Computed values

We ran PBE on a neutral Ge-on-Si antisite in SiGe [Pmma] (32-atom cell) and found that its mean outward shift of the defect site's first shell of neighbours is 0.044 Å and its largest shift of a host atom is 0.045 Å.
We ran HSE06@PBE on a (100)-oriented surface of indium aluminum arsenide In2AlAs3 [I-4m2, tetragonal] (4.3 Å thick) and found that its calculated band gap is 2.19 eV.
As measured, Ba2ZrTiO6 (alloy, Pm-3m) has a band gap of 3.3 eV (diffuse reflectance). When the barium zirconium titanium oxide Ba2ZrTiO6 [P4/mmm, tetragonal] is calculated with PBE+U, the calculated band gap is 2.60 eV.
We ran PET-OMAD-S+D3(BJ) (machine-learned potential) on iodine on the tellurium site (I_Te) (6-fold site) in Sb2SeTe2 [C2/m, monoclinic] (site fraction 1/12) and found that its substitution energy is -0.44 eV.